DFT results

MgZn₂S₂Se (I-4m2, no. 119) was studied in DFT-LDA, where its average volume per atom equals 20.6 Å^3/atom. rock-salt CaTe was studied in GGA-PBEsol, where its average volume per atom equals 31.1 Å^3/atom. In the lab, it shows a volume of 31.93 Å³/atom (diffraction). Within GGA-PBEsol, MgBeSe₂ (P3m1, no. 156) is found to have an average volume per atom of 21.3 Å^3/atom. MgZnO2 (P3m1) was studied in r²SCAN, where its average volume per atom equals 11.8 Å^3/atom. Within GGA-PBEsol, GaAl2P3 (I-4m2) is found to have an average volume per atom of 20.4 Å^3/atom. Within r²SCAN, hexagonal close-packed Li is found to have an average volume per atom of 21.0 Å^3/atom. When Li (P63/mmc) is measured, the volume is 21.34 Å³/atom (78 K, diffraction). Pt2Al3 (P-3m1) (-3% biaxial strain in the (0001) plane) was studied in GGA-PBEsol, where its average volume per atom equals 15.3 Å^3/atom. Within DFT-LDA, rock-salt PbSe (Fm-3m, no. 225) is found to have an average volume per atom of 27.4 Å^3/atom. When PbSe (Fm-3m) is measured, the volume is 28.45 Å³/atom (120 K, diffraction). NbCo₂Ga (P4/mmm, no. 123) was studied in r²SCAN, where its average volume per atom equals 12.7 Å^3/atom. When NbCo2Ga (Fm-3m) is measured, the volume is 13.17 Å³/atom (diffraction). LiAgCl2 (P4/mmm) was studied in GGA-PBE, where its average volume per atom equals 20.5 Å^3/atom. Within PET-OMat-S (machine-learned potential), zinc-blende ZnS (F-43m) (-0.8% biaxial strain in the (001) plane) is found to have an average volume per atom of 20.1 Å^3/atom. Experimentally, unstrained ZnS (F-43m) has a volume of 19.84 Å³/atom (diffraction). CsCl-type YTl (Pm-3m, no. 221) was studied in GGA-PBE, where its average volume per atom equals 27.5 Å^3/atom. When YTl (Pm-3m) is measured, the volume is 26.39 Å³/atom (diffraction). Within GGA-PBE, tetragonal BaWO₄ is found to have an average volume per atom of 17.2 Å^3/atom. Within SevenNet-l3i5+D3(BJ) (machine-learned potential), rock-salt SrSe is found to have an average volume per atom of 30.1 Å^3/atom. Measurements on SrSe (Fm-3m) find a volume of 30.23 Å³/atom (diffraction). BaCu₂S₂ (I4/mmm, no. 139) (-1.5% biaxial strain parallel to (001)) was studied in GGA-PBEsol, where its average volume per atom equals 18.0 Å^3/atom. Measurements on unstrained BaCu2S2 (Pnma) find a volume of 19.51 Å³/atom (diffraction). Within PET-OMAD-S (machine-learned potential), HfZrTiN₃ (I4mm, no. 107) is found to have an average volume per atom of 10.9 Å^3/atom. Within GGA-PBE, fluorite-type ScH₂ is found to have an average volume per atom of 9.0 Å^3/atom. In the lab, it shows a volume of 9.12 Å³/atom (diffraction). ZrCu2In (Fm-3m) was studied in GGA-PBEsol, where its average volume per atom equals 16.0 Å^3/atom. In the lab, ZrCu2In (Fm-3m) shows a volume of 16.15 Å³/atom (diffraction). CaZn₂Sb₂ (P-3m1, no. 164) (pressurized to 1 GPa) was studied in SevenNet-0 (machine-learned potential), where its average volume per atom equals 25.7 Å^3/atom. Measurements on CaZn2Sb2 (P-3m1) at ambient pressure find a volume of 25.50 Å³/atom (diffraction). TiMo (Pm-3m, no. 221) was studied in optB88-vdW, where its average volume per atom equals 15.7 Å^3/atom. Within r²SCAN, antifluorite Rb₂Te (-1% [001] uniaxial strain) is found to have an average volume per atom of 52.0 Å^3/atom. Within BKS (force field), stishovite (SiO2) (P42/mnm) (-1% uniaxial strain along [110]) is found to have an average volume per atom of 7.6 Å^3/atom. In the lab, unstrained SiO2 (P42/mnm) shows a volume of 7.79 Å³/atom (diffraction). Within PET-OMAD-S (machine-learned potential), Cd2TeS (Cm) is found to have an average volume per atom of 29.2 Å^3/atom. Within r²SCAN, GaAl₂As₂Sb (I-4m2, no. 119) is found to have an average volume per atom of 25.0 Å^3/atom.